Computed values

Compound  Space group  System  Theory  Formation energy [eV/atom]  observed
InGa3Te4  P63mc  -  r²SCAN  -0.4  -
As1 S1 Si1  P1̄  -  r2SCAN+rVV10  -0.4  -
cubic SrVO₃  Pm3̄m  -  r²SCAN  -3.0  -
Zr-Co-In compound Zr₂Co₂In  P4/mbm  -  revTPSS  -0.4  -
Mn-Fe compound Mn₁₇Fe₁₂  I4̄3m  -  r²SCAN  0.1  -
L12 YPt3  Pm-3m  -  r²SCAN  -1.1  formation enthalpy -348 kJ/mol (give or take 0.021, by direct synthesis calorimetry)
Ti-Mn compound TiMn  Pm3̄m  spin-unpolarized  r²SCAN  0.0  -
Zr-Ni-Ga compound Zr₄NiGa  P4/mcc  -  r²SCAN  -0.4  -